Simulation summary

DFT-PBEsol gives yttrium(III) selenide (C2/m) (ε_biax = +1.5% in the (001) plane) a frequency of the lowest Γ-point optical mode (negative values denote imaginary frequencies) of 73.58 1/cm.
PET-OMat-S (machine-learned potential) gives Cd2CuGaTe4 (I-42m) an E_form of -0.35 eV per atom.
DFT-r2SCAN predicts that HfPdRhSn (F-43m) has a frequency of the lowest Γ-point optical mode (negative values denote imaginary frequencies) of 63.09 1/cm.
EV93 gives Fe2Na2OS2 (I4/mmm) a DOS within ~0.2 eV of E_F of 0.426 states/eV per atom, a spin polarization near the Fermi level of -67.60 % and a max. atomic spin moment m_s of 3.487 μB.
DFT-HSE06 gives InSbTe2 (P4/mmm) a mean atomic volume of 30.4 Å3/atom.
BEEF-vdW gives Mg2SrZn2 (C2/m) a DOS within ~0.2 eV of E_F of 0.646 states/eV per atom.
DFT-PBEsol predicts that Cl3NaZn (R-3) has a G_H of 11.84 GPa, a modulus of elasticity (Hill average) of 31.71 GPa, a C11 of 56.40 GPa, a C12 of 28.83 GPa and a C13 of 21.09 GPa.
DFT-r2SCAN predicts that In2O6TiZn (R3) ([0001] axis strained uniaxially by -1.5%) (remark: without LO-TO splitting) has a highest optical phonon frequency at Γ of 681 1/cm.
rev-vdW-DF2 predicts that delafossite CuLaO2 (ε_biax = -2.4% in the (0001) plane) (remark: doubtful: the differences between the cells may be largely numerical noise or rounding; without LO-TO splitting) has a highest optical phonon frequency at Γ of 623 1/cm. Experimentally, unstrained CuLaO2 (3-layer polytype, R-3m) has a highest zone-centre phonon of 652 cm⁻¹ (powder, Raman).
PBEsol+SOC gives IrNiPtV (Pmmm) a DOS within ~0.2 eV of E_F of 1.069 states/eV per atom, a max. atomic spin moment m_s of 0.378 μB and a largest single-atom μ_orb (magnitude) of 0.017 μB.
DFT-PBEsol gives La3YO (Pm-3m) a frequency of the lowest Γ-point optical mode (negative values denote imaginary frequencies) of 91.27 1/cm, an electron-phonon interaction constant lambda of 0.621 and an electronic mean free path at T = 300 K of 5.187 nm.
PET-MAD-S 1.6+D3(BJ) (machine-learned potential) predicts that ordered Ga0.5Al0.5As0.5Sb0.5 (Pmc2_1) has a frequency of the lowest Γ-point optical mode (negative values denote imaginary frequencies) of 55.54 1/cm.